DFT results

Rh<sub>3</sub>IrAs<sub>4</sub>I<sub>4</sub>, isolated sheet; MACE-MPA-0 (machine-learned potential) (remark: doubtful: the cell and its end members may not have kept one structure); mixing energy relative to isostructural RhAsI and IrAsI sheets -2.915 meV per atom
TaNiSi2 in Pmn21; rev-vdW-DF2; electronic density of states near the Fermi level (within about 0.2 eV) 0.543 states/eV per atom
C49 TiSi2 in Cmcm, neutral Si-on-Ti antisite, 30-atom cell; PBEsol; electronic density of states near the Fermi level (within about 0.4 eV) 0.310 states/eV per atom
GaNaSe<sub>2</sub> in I4/mcm, no. 140; PBE0@PBE; theoretical bandgap energy 3.19 eV
NbTa<sub>2</sub>N<sub>3</sub> in Pmc2<sub>1</sub>, no. 26, neutral interstitial boron, 24-atom cell, from the pure elements; BLYP (remark: doubtful: it includes the strain energy of another functional's geometry); formation energy E<sub>f</sub> 4.91 eV
In5P2As2Sb in Imm2; PBE; bulk modulus B<sub>0</sub> 49 GPa
MgCdZn2Si2O8 in C2/m; PBEsol; orientationally averaged effective hole mass (harmonic average) 1.092 m₀; mixing enthalpy with respect to Imma MgZnSiO<sub>4</sub> and Imma CdZnSiO<sub>4</sub> 15.91 meV per atom
HfMgB<sub>4</sub> in Pmmm, no. 47; r2SCAN; E<sub>f</sub> -0.59 eV per atom
MoNb(010) slab in Cmmm, no. 65, 13.6 Å film; PBEsol; vacuum work function 4.60 eV
Sn<sub>2</sub>HfSSe<sub>5</sub> in Cm, no. 8, isolated sheet, 1 layer; PBE+D3(BJ); cleavage energy E<sub>cl</sub> 0.36 J/m²
GaAl<sub>2</sub>B<sub>3</sub>N<sub>6</sub> in Cm, no. 8; PBEsol; density 4.000 g/cm3; average nearest-neighbor distance ⟨d<sub>NN</sub>⟩ 1.642 Å; a 4.946 Å; unit-cell parameter b 8.566 Å; c-axis length 4.987 Å; conventional-cell β 109.3 degrees
TaTiCN in R3m, no. 160, sulfur substituting for carbon, 1 in 7; PBEsol; energy of substitution 1.27 eV
TiHfS<sub>4</sub> in P2/m, no. 10, isolated sheet, 1 layer; PBEsol; theoretical bandgap energy 0.35 eV
Sn<sub>2</sub>ZnMgO<sub>6</sub> in R3, no. 146, neutral vacant tin site (site 1 of 2), 40-atom cell, from the pure elements; PBEsol; formation energy E<sub>f</sub> 10.22 eV
SnSiC<sub>2</sub> in I-42d, no. 122; PET-OMat-S (machine-learned potential); lowest optical phonon frequency at Γ (imaginary shown as negative) 163.2 cm^-1
Ta<sub>2</sub>CSe(010) slab in Imm2, no. 44, 8.1 Å film; PBEsol; average nearest-neighbor distance ⟨d<sub>NN</sub>⟩ 2.277 Å; extent of the slab's atomic coordinates along the surface normal 6.806 Å; min. internuclear distance 2.083 Å
AlGaN<sub>2</sub> in P3m1, no. 156; MACE-MPA-0+D3(BJ) (machine-learned potential); E<sub>f</sub> -1.09 eV per atom
PdNiAg2 in Pmmm, (110) surface, 9.1 Å film; PBE; average nearest-neighbor distance ⟨d<sub>NN</sub>⟩ 2.644 Å; extent of the slab's atomic coordinates along the surface normal 7.000 Å; min. internuclear distance 2.456 Å
TiS<sub>2</sub> in P-3m1, no. 164, isolated sheet, 2 layers; LDA; vacuum work function 6.06 eV
Ru<sub>2</sub>Ba<sub>3</sub>LiO<sub>9</sub> in P6<sub>3</sub>/mmc, no. 194, platinum substituting for ruthenium, 1 in 4; HSE06 (remark: not the ground state); total spin magnetic moment of the cell 6 Bohr magnetons; maximum atom-resolved spin moment 1.353 Bohr magnetons
corundum-type In<sub>2</sub>O<sub>3</sub> in R-3c, no. 167; LDA; E<sub>f</sub> -1.91 eV per atom [experiment: formation enthalpy -925.92 kJ/mol, or -1.9193 eV/atom (α, 298 K)]
Ga<sub>2</sub>AsN in Cm, no. 8; PBEsol; a 6.218 Å; unit-cell parameter b 10.68 Å; c-axis length 5.832 Å; density 5.872 g/cm3; average nearest-neighbor distance ⟨d<sub>NN</sub>⟩ 2.085 Å; conventional-cell β 90.08 degrees
NiPdCoMn in Pmm2, no. 25; PBE; net spin moment 1.57 μ_B/atom
Ag<sub>3</sub>Li<sub>3</sub>Cl<sub>5</sub>Br in P3m1, no. 156, neutral vacant lithium site (site 1 of 3), 36-atom cell, from the pure elements; PBEsol; formation energy E<sub>f</sub> 3.35 eV
chalcopyrite AlCuS<sub>2</sub>, neutral interstitial oxygen, 32-atom cell, from the pure elements; SevenNet-0 (machine-learned potential) (remark: doubtful); formation energy E<sub>f</sub> -0.92 eV
LiRbF<sub>2</sub>(001) slab in C2/c, no. 15, 7.7 Å film; HSE06@PBE; theoretical E<sub>g</sub> (direct) 7.073 eV
SSb₂SeTe in R3m; LDA (remark: doubtful: the gap is so narrow that the bands may be inverted); orientationally averaged effective hole mass (harmonic average) 0.126 m₀
cubic AlN(110) slab in F-43m, no. 216, 7.8 Å film; HSE06; theoretical E<sub>g</sub> (direct) 3.894 eV [experiment: AlN (F-43m): smallest direct gap 5.93 eV (film, spectroscopic ellipsometry)]
lautite (CuAsS), (100) surface, 11.2 Å film; r2SCAN; electron affinity (EA) 4.10 eV
wurtzite GaP(10-10) slab in P6<sub>3</sub>mc, no. 186, 10.0 Å film; PBEsol; theoretical bandgap energy 1.30 eV [experiment: GaP (P63mc): band gap 2.19 eV (nanostructure, film, 10 K, photoluminescence excitation)]
GeSiO4 in Cmmm, N substituting for O (next to 2 Ge and 1 Si), 1 in 16; PBE; total spin magnetic moment of the cell 1 Bohr magnetons
BNbO4 in I41/amd; PBEsol (remark: doubtful); average electron effective mass 3.53 m₀